DFT results

## Pd$_3$Ag$_2$ in #123, (001) biaxial strain, ε = +1%
r2SCAN meta-GGA results
unit-cell edge length a: 2.823 Å
length of lattice vector c: 19.89 Å
density ρ: 11.21 g/cm^3
average nearest-neighbour interatomic distance: 2.804 Å
smallest first-neighbour distance of palladium: 2.760 Å
distance from Pd to its farthest first-shell neighbor: 2.836 Å

## CdNb2O6 in C2/m, -2.4% biaxial strain in the (001) plane
r2SCAN meta-GGA results
unit-cell edge length a: 9.755 Å
unit-cell edge length b: 3.696 Å
length of lattice vector c: 7.163 Å
density ρ: 5.553 g/cm^3
average nearest-neighbour interatomic distance: 1.899 Å
smallest first-neighbour distance of cadmium: 2.265 Å
lab value: unstrained CdNb2O6 (Pbcn): density = 5.93 g/cm³ (single crystal, 290 K)

## Tl$_2$MnSnTe$_4$ in #121
r2SCAN meta-GGA results
unit-cell edge length a: 8.647 Å
length of lattice vector c: 7.129 Å
density ρ: 6.809 g/cm^3
average nearest-neighbour interatomic distance: 2.978 Å
lab value: a = 8.45, c = 7.108 Å (175 K, diffraction)

## ordered Cd$_{0.6}$Zn$_{0.4}$Te in #8, (100) biaxial strain, ε = +1.6%
r2SCAN meta-GGA results
unit-cell edge length a: 14.95 Å
unit-cell edge length b: 4.566 Å
length of lattice vector c: 11.23 Å
density ρ: 5.569 g/cm^3
average nearest-neighbour interatomic distance: 2.717 Å
smallest first-neighbour distance of zinc: 2.646 Å

## Sr$_2$Pd$_4$As$_3$Pb in #115, (110) biaxial strain, ε = -2.25%
r2SCAN meta-GGA results
unit-cell edge length a: 4.479 Å
length of lattice vector c: 10.41 Å
density ρ: 8.226 g/cm^3
average nearest-neighbour interatomic distance: 2.691 Å
smallest first-neighbour distance of palladium: 2.436 Å
distance from Pd to its farthest first-shell neighbor: 2.705 Å

## SrRuO3 in Imma, +2% biaxial strain in the (010) plane
r2SCAN meta-GGA results
unit-cell edge length a: 5.645 Å
unit-cell edge length b: 7.735 Å
length of lattice vector c: 5.743 Å
density ρ: 6.269 g/cm^3
average nearest-neighbour interatomic distance: 2.103 Å
smallest first-neighbour distance of ruthenium: 1.969 Å
lab value: unstrained SrRuO3 (orthorhombic perovskite, Pnma): density = 6.518 g/cm³

## Sc$_3$Ru$_4$Sb in #166
r2SCAN meta-GGA results
unit-cell edge length a: 4.527 Å
length of lattice vector c: 22.02 Å
density ρ: 8.426 g/cm^3
average nearest-neighbour interatomic distance: 2.714 Å

## Zn$_3$V$_2$O$_8$ in #166, (0001) biaxial strain, ε = -2%
HSE06 hybrid DFT results
unit-cell edge length a: 5.897 Å
length of lattice vector c: 14.08 Å
density ρ: 5.004 g/cm^3
average nearest-neighbour interatomic distance: 1.782 Å
smallest first-neighbour distance of zinc: 2.038 Å
distance from Zn to its farthest first-shell neighbor: 2.125 Å
lab value: unstrained Zn3V2O8 (Cmce): density = 5000 kg/m³

## C$_{16}$H$_{10}$HgN$_4$O$_2$ in #2, at 3 GPa
r2SCAN+D3(BJ) results
unit-cell edge length a: 4.476 Å
unit-cell edge length b: 6.841 Å
length of lattice vector c: 10.62 Å
density ρ: 2.744 g/cm^3
average nearest-neighbour interatomic distance: 1.194 Å
smallest first-neighbour distance of carbon: 1.080 Å
lab value: C16H10HgN4O2 (P-1): a = 4.555, b = 7.537, c = 10.635 Å (single crystal, 85 K, single-crystal X-ray diffraction, on the paper's own axes)

## In4AlP3SbAs in P1
HSE06 hybrid DFT results
unit-cell edge length a: 4.213 Å
unit-cell edge length b: 5.984 Å
length of lattice vector c: 11.19 Å
density ρ: 4.827 g/cm^3
average nearest-neighbour interatomic distance: 2.531 Å

## AgSbF$_4$ in #123
HSE06 hybrid DFT results
unit-cell edge length a: 3.877 Å
length of lattice vector c: 5.926 Å
density ρ: 5.698 g/cm^3
average nearest-neighbour interatomic distance: 2.364 Å

## NbWRu2Rh2 in Imm2
r2SCAN meta-GGA results
unit-cell edge length a: 4.980 Å
unit-cell edge length b: 5.047 Å
length of lattice vector c: 7.192 Å
density ρ: 12.58 g/cm^3
average nearest-neighbour interatomic distance: 2.647 Å

## KAgO2 in Pmmm, -1% biaxial strain in the (001) plane
HSE06 hybrid DFT results
unit-cell edge length a: 2.944 Å
unit-cell edge length b: 3.631 Å
length of lattice vector c: 5.927 Å
density ρ: 4.690 g/cm^3
average nearest-neighbour interatomic distance: 2.203 Å
smallest first-neighbour distance of oxygen: 1.989 Å

## LaBiS in #129, (001) biaxial strain, ε = -0.8%
r2SCAN meta-GGA results
unit-cell edge length a: 4.263 Å
length of lattice vector c: 9.175 Å
density ρ: 7.567 g/cm^3
average nearest-neighbour interatomic distance: 2.928 Å
smallest first-neighbour distance of bismuth: 3.014 Å
distance from Bi to its farthest first-shell neighbor: 3.014 Å

## V2TiZr2N5 in R3m, +1.5% uniaxial strain along [0001]
r2SCAN meta-GGA results
unit-cell edge length a: 3.075 Å
length of lattice vector c: 37.53 Å
density ρ: 6.519 g/cm^3
average nearest-neighbour interatomic distance: 2.147 Å
smallest first-neighbour distance of vanadium: 2.114 Å
distance from V to its farthest first-shell neighbor: 2.126 Å

## Pd$_3$Se$_4$ in #12, under uniaxial strain of -1% in the [100] direction
r2SCAN meta-GGA results
unit-cell edge length a: 12.73 Å
unit-cell edge length b: 3.847 Å
length of lattice vector c: 6.405 Å
density ρ: 7.671 g/cm^3
average nearest-neighbour interatomic distance: 2.548 Å
smallest first-neighbour distance of palladium: 2.532 Å

## CsNaCd$_2$Sb$_2$ in #164, under uniaxial strain of +1.5% in the [1$\bar{1}$00] direction
r2SCAN meta-GGA results
unit-cell edge length a: 4.929 Å
length of lattice vector c: 9.498 Å
density ρ: 5.236 g/cm^3
average nearest-neighbour interatomic distance: 3.109 Å
smallest first-neighbour distance of cadmium: 2.885 Å
distance from Cd to its farthest first-shell neighbor: 3.374 Å

## CO$_2$ in #60
r2SCAN+rVV10 results
remark: doubtful
unit-cell edge length a: 4.732 Å
unit-cell edge length b: 6.174 Å

## Hf$_2$InP in #194, (0001) biaxial strain, ε = +1.5%
r2SCAN meta-GGA results
unit-cell edge length a: 3.600 Å
length of lattice vector c: 14.82 Å
density ρ: 10.04 g/cm^3
average nearest-neighbour interatomic distance: 2.663 Å
smallest first-neighbour distance of indium: 3.080 Å
distance from In to its farthest first-shell neighbor: 3.080 Å

## Fe$_7$Pd$_9$ in #139, (110) biaxial strain, ε = +0.5%
DFT (PBEsol) results
remark: not the ground state
unit-cell edge length a: 7.731 Å
length of lattice vector c: 7.226 Å
density ρ: 10.37 g/cm^3
average nearest-neighbour interatomic distance: 2.600 Å
smallest first-neighbour distance of palladium: 2.581 Å
distance from Pd to its farthest first-shell neighbor: 2.782 Å

## cubic perovskite PbHfO$_3$
HSE06 hybrid DFT results
unit-cell edge length a: 4.115 Å
density ρ: 10.34 g/cm^3
average nearest-neighbour interatomic distance: 2.228 Å

## Ti$_9$O$_{17}$ in #2, (010) biaxial strain, ε = +1%
r2SCAN meta-GGA results
unit-cell edge length a: 5.571 Å
unit-cell edge length b: 7.098 Å
length of lattice vector c: 14.89 Å
density ρ: 4.228 g/cm^3
average nearest-neighbour interatomic distance: 1.905 Å
smallest first-neighbour distance of oxygen: 1.832 Å
lab value: Ti9O17 (P-1): a = 5.524 Å (X-ray diffraction, on the paper's own axes)

## Ba$_4$AsS$_3$ in #221, (111) biaxial strain, ε = +3.6%
r2SCAN meta-GGA results
unit-cell edge length a: 6.568 Å
density ρ: 4.237 g/cm^3
average nearest-neighbour interatomic distance: 3.284 Å
smallest first-neighbour distance of barium: 3.284 Å
distance from Ba to its farthest first-shell neighbor: 3.284 Å
strain component in the direction normal to (111): -3.559 %

## Sb2RuFeO6 in Cm
r2SCAN meta-GGA results
unit-cell edge length a: 5.805 Å
unit-cell edge length b: 5.684 Å
length of lattice vector c: 8.105 Å
density ρ: 6.168 g/cm^3
average nearest-neighbour interatomic distance: 1.986 Å
angle between the a and c axes of the conventional cell: 91.78 °

## LaNa$_2$BiS$_4$ in #2, under uniaxial strain of -1% in the [001] direction
r2SCAN meta-GGA results
unit-cell edge length a: 8.211 Å
unit-cell edge length b: 8.263 Å
length of lattice vector c: 9.084 Å
density ρ: 4.429 g/cm^3
average nearest-neighbour interatomic distance: 2.854 Å
smallest first-neighbour distance of sodium: 2.875 Å

## Sc4PtNi2Al in R-3m
r2SCAN meta-GGA results
unit-cell edge length a: 4.572 Å
length of lattice vector c: 22.81 Å
density ρ: 6.263 g/cm^3
average nearest-neighbour interatomic distance: 2.739 Å
smallest first-neighbour distance of scandium: 2.684 Å
distance from Sc to its farthest first-shell neighbor: 3.224 Å

## Pt5Cu in P-62m
DFT (PBEsol) results
unit-cell edge length a: 4.712 Å
length of lattice vector c: 4.553 Å
density ρ: 19.70 g/cm^3
average nearest-neighbour interatomic distance: 2.721 Å

## orthorhombic KCNS
DFT (PBEsol) results
unit-cell edge length a: 6.661 Å
unit-cell edge length b: 6.570 Å
length of lattice vector c: 7.494 Å
density ρ: 1.968 g/cm^3
average nearest-neighbour interatomic distance: 1.734 Å
lab value: a = 6.66, b = 6.635, c = 7.58 Å (diffraction, on the paper's own axes), density = 1.89 g/cm³ (orthorhombic)

## MnS$_2$ in #164, (0001) biaxial strain, ε = +1.2%
rev-vdW-DF2 results
unit-cell edge length a: 3.358 Å
length of lattice vector c: 5.276 Å
density ρ: 3.837 g/cm^3
average nearest-neighbour interatomic distance: 2.331 Å
smallest first-neighbour distance of sulfur: 2.331 Å
distance from S to its farthest first-shell neighbor: 2.331 Å
lab value: unstrained MnS2 (hauerite, Pa-3): density = 3.46 g/cm³ (specific gravity)

## C$_8$H$_{16}$N$_2$O$_8$S$_2$ in #2
r2SCAN+D3(BJ) results
unit-cell edge length a: 5.234 Å
unit-cell edge length b: 6.473 Å
length of lattice vector c: 10.25 Å
density ρ: 1.729 g/cm^3
average nearest-neighbour interatomic distance: 1.143 Å
smallest first-neighbour distance of nitrogen: 1.024 Å
lab value: a = 5.275, b = 6.651, c = 10.44 Å (single crystal, 295 K, single-crystal X-ray diffraction, on the paper's own axes)

## Hf$_2$Zr$_2$Al$_3$ in #191, (0001) biaxial strain, ε = +1%
r2SCAN meta-GGA results
unit-cell edge length a: 5.432 Å
length of lattice vector c: 5.389 Å
density ρ: 7.480 g/cm^3
average nearest-neighbour interatomic distance: 2.801 Å
smallest first-neighbour distance of aluminum: 2.716 Å
distance from Al to its farthest first-shell neighbor: 3.117 Å

## BaSrIrMg in #160, (0001) biaxial strain, ε = -1.2%
r2SCAN meta-GGA results
unit-cell edge length a: 4.494 Å
length of lattice vector c: 25.30 Å
density ρ: 4.969 g/cm^3
average nearest-neighbour interatomic distance: 2.954 Å
smallest first-neighbour distance of barium: 3.359 Å
distance from Ba to its farthest first-shell neighbor: 3.389 Å